PBE predicts that a (1 1 0)-oriented rock salt silver monochloride surface (15.4 Å film) has an electron affinity of 4.6 eV. In experiments on AgCl (Fm-3m), the electron affinity is 3 eV.

PBE gives the (010) surface of Al3GaP4 (Cm) (5.8 Å film) an electron affinity of 4.5 eV.

rev-vdW-DF2 predicts that an isolated sheet of 1T-germanium(II) iodide (2 layers) has an electron affinity of 4.0 eV.

revPBE predicts that a (1 1 0)-oriented zinc blende indium monoantimonide surface (F-43m) (7.0 Å film) has an electron affinity of 4.1 eV. When the (110) surface of InSb (F-43m) is measured, the electron affinity is 4.59 eV (single crystal, (110) face, photoelectric threshold minus gap).

PBE predicts that a thin film exposing the (11-20) face of aluminium nitride (AlN) (about 8 Å thick, with In for the outermost Al) has an electron affinity of 4.0 eV.

PBEsol predicts that a (0 1 0)-oriented monoclinic Al1 As1 Ga3 P3 surface (Cm) (7.9 Å film) has an electron affinity of 4.1 eV.

HSE06@PBE gives a (0 1 0) slab of orthorhombic magnesium silicon diphosphide (MgSiP$_2$) (Pna2$_1$) (8.1 Å film) an electron affinity of 3.8 eV.

rev-vdW-DF2 gives a sheet of α-SnSe (Pnma) (4 layers) an electron affinity of 3.9 eV. When SnSe (orthorhombic (GeS-type, Pnma)) is measured, the electron affinity is 4.03 eV ((100) face, photoemission plus optical absorption).

revTPSS predicts that a (1 1 0)-oriented tetragonal In1 N3 Sc1 Y1 surface (I4mm) (9.5 Å film) has an electron affinity of 2.9 eV.

PBEsol gives a (11-20)-oriented trigonal C1 Ge1 Si1 Sn1 surface (P3m1) (7.4 Å film) an electron affinity of 4.3 eV.

HSE06@PBE predicts that a (11-20)-oriented rhombohedral Cd1 Se2 Zn1 surface (R3m) (8.1 Å film) has an electron affinity of 3.7 eV.

r²SCAN predicts that N substituting for O in a sheet of Tl2O (6.25% N) has an electron affinity of 4.1 eV.

r²SCAN gives the (110) surface of Li2ClF (P4/mmm) (21.2 Å film) an electron affinity of 0.8 eV.

PBEsol gives a (11-20) slab of rhombohedral sodium bismuth disulfide (NaBiS$_2$) (R-3m) (8.0 Å film) an electron affinity of 3.0 eV.

PBEsol gives the (11-20) surface of CsBrF6 (R-3) (11.9 Å film) an electron affinity of 4.4 eV.

PBE gives the (11-20) surface of TiSiC2 (P63mc) (6.4 Å film) an electron affinity of 3.4 eV.